Ti2CSn MAX phase, +1.6% biaxial (0001) strain at constant perpendicular cell length | PET-MAD-S 1.6 (machine-learned potential) (remark: without LO-TO splitting) | highest phonon wavenumber at q = 0 (without LO–TO splitting) 548 cm-1
barium monosilicide (Cmcm), pressurized to 1 GPa | PBEsol (remark: without LO-TO splitting) | highest phonon wavenumber at q = 0 (without LO–TO splitting) 357 cm-1
Al3P2As (Imm2) | r2SCAN (remark: without LO-TO splitting) | highest phonon wavenumber at q = 0 (without LO–TO splitting) 436 cm-1
half-Heusler LiMgBi | revPBE (remark: without LO-TO splitting) | highest phonon wavenumber at q = 0 (without LO–TO splitting) 246 cm-1
GaAlNAs (P3m1) | revPBE (remark: without LO-TO splitting) | highest phonon wavenumber at q = 0 (without LO–TO splitting) 633 cm-1
AgNbP2 (R-3m) | vdW-DF-C09 (remark: without LO-TO splitting) | highest phonon wavenumber at q = 0 (without LO–TO splitting) 355 cm-1
Ru4Pb3Si (R3) | PET-OMat-S (machine-learned potential) (remark: without LO-TO splitting) | highest phonon wavenumber at q = 0 (without LO–TO splitting) 369 cm-1
MoO2 (P42/mnm), on the lattice of PbO2 | MACE-MPA-0 (machine-learned potential) (remark: without LO-TO splitting) | highest phonon wavenumber at q = 0 (without LO–TO splitting) 327 cm-1; vs lab value: MoO2 (monoclinic, P21/c): highest zone-centre phonon 740 cm⁻¹ (film, Raman spectroscopy)